Formula & Symmetry & Functional & Atomic volume [Å^3/atom] & lab value \\
\hline
tetragonal PbSO4 & I41/a & DFT (PBEsol) & 13.1 & - \\
orthorhombic YNiGa2 & Cmcm & DFT (r2SCAN) & 17.8 & volume = 17.18 Å³/atom (diffraction) \\
orthorhombic Ti3B4 & Immm & DFT (r2SCAN) & 9.7 & - \\
rhombohedral K7Na3Cl10 & R-3m & DFT (r2SCAN) & 28.2 & - \\
ZnGeF6 & R-3 & DFT (r2SCAN) & 11.8 & - \\
trigonal Rb6OSe2 & P-3 & r2SCAN+rVV10 & 32.3 & - \\
ThScIn2Sn4 & P4/mmm & r2SCAN+rVV10 & 24.8 & - \\
tetragonal Ga4Al6Sn & I4/mmm & DFT (PBE) & 18.5 & - \\
monoclinic Ti2SnO6 & C2/m & DFT (r2SCAN) & 11.7 & - \\
tetragonal Pd5TlP & P4/mmm & DFT (r2SCAN) & 15.9 & - \\
hexagonal CaCdSn & P-62m & DFT (r2SCAN) & 26.5 & - \\
CuNbOCl4 & C2 & r2SCAN+D4 & 20.3 & - \\